Compound; Symmetry; System; Functional; Remark; Top optical phonon [cm⁻¹]; lab value
tetragonal AgCu5P; P4/mmm; -; MACE-MPA-0 (machine-learned potential); without LO-TO splitting; 306; -
tetragonal Nb2WMo; P4/mmm; -; PET-OMat-S (machine-learned potential); without LO-TO splitting; 253; -
monoclinic SnPb5S2Se4; C2/m; -; PET-MAD-S 1.6 (machine-learned potential); without LO-TO splitting; 185; -
orthorhombic NiCu3O6; Cmmm; -; DFT-PBEsol; "doubtful; without LO-TO splitting"; 683; -
tetragonal TaCo4Si5; P4/mmm; -; PET-OMat-S (machine-learned potential); without LO-TO splitting; 379; -
tetragonal TaHf6; I4/mmm; -; PET-MAD-S 1.6 (machine-learned potential); without LO-TO splitting; 153; -
wolframite InTaO4; P2/c; -3% strain applied along the [100] axis; DFT-PBEsol; without LO-TO splitting; 812; unstrained InTaO4 (P2/c): highest zone-centre phonon = 829 cm⁻¹ (powder, Raman scattering)
hexagonal Nb4GaC2P; P-6m2; -; MACE-MPA-0 (machine-learned potential); without LO-TO splitting; 510; -
orthorhombic SnSc2Se2Te2; Imm2; -; PET-MAD-S 1.6 (machine-learned potential); without LO-TO splitting; 245; -
orthorhombic NiPtSi4; P21212; -; MACE-MPA-0 (machine-learned potential); without LO-TO splitting; 387; -
c-BN; -; +2% biaxial strain in (111), no Poisson relaxation; DFT-PBEsol; without LO-TO splitting; 1035; unstrained BN (zinc blende, F-43m): highest zone-centre phonon = 1055 cm⁻¹ (UV Raman)
Mn2Fe3Pt2Ni; Pmm2; -; SevenNet-0 (machine-learned potential); "not the ground state; doubtful: it relaxed to a cell whose proportions differ from the given one's by over 8%; without LO-TO splitting"; 244; -
C12O12Ru4S4; I-43m; at 1.5 GPa; r²SCAN+rVV10; without LO-TO splitting; 2159; -
Sr2Fe3O5; Immm; -; MACE-MPA-0 (machine-learned potential); without LO-TO splitting; 446; -
tetragonal Ba5Ga; P4/mmm; -; DFT-PBEsol; without LO-TO splitting; 115; -
triclinic C7H10O5; P1; under an applied pressure of 2 GPa; r²SCAN+D3(BJ); without LO-TO splitting; 3213; -
monoclinic Pd2In; C2/m; -; PET-OMat-S (machine-learned potential); without LO-TO splitting; 184; -
monoclinic C6H4BCl3N2Se; C2/m; under an applied pressure of 4.5 GPa; r²SCAN+D3(BJ); without LO-TO splitting; 3289; -
monoclinic Ni3Au3Sn2; Pm; -; PET-OMat-S (machine-learned potential); without LO-TO splitting; 209; -
VZnCd2Al3; C2/m; -; DFT-PBEsol; without LO-TO splitting; 384; -
tetragonal CoNi5Al; I4mm; -; PET-OMat-S (machine-learned potential); without LO-TO splitting; 343; -
cooperite (PtS); -; -; DFT (r2SCAN); without LO-TO splitting; 473; -
tetragonal Au2InSn; P4/mmm; -; hybrid DFT (HSE06); without LO-TO splitting; 186; -
hexagonal RbKNaAs; P63mc; -; SevenNet-l3i5 (machine-learned potential); without LO-TO splitting; 164; -
cubic C4H12Br4FeP; F-43m; -1% biaxial strain parallel to (001); rVV10; without LO-TO splitting; 3048; -
GaAl3SbAs3; P3m1; -; GFN1-xTB (tight binding); without LO-TO splitting; 386; -
trigonal WVSi4C6; P3m1; -; SevenNet-0 (machine-learned potential); without LO-TO splitting; 821; -
monoclinic V2Co3Pt; C2; -; PET-OMat-S (machine-learned potential); without LO-TO splitting; 300; -
tetragonal Mg2CuAlTe4; I-42m; -; PET-OMat-S (machine-learned potential); without LO-TO splitting; 292; -
monoclinic HfTaW2C4; C2/m; -; PET-OMat-S (machine-learned potential); without LO-TO splitting; 688; -
orthorhombic Ti3MoCN; Amm2; -; MACE-MPA-0 (machine-learned potential); without LO-TO splitting; 600; -
cubic TlVN2; Fd-3m; -; DFT (r2SCAN); without LO-TO splitting; 1084; -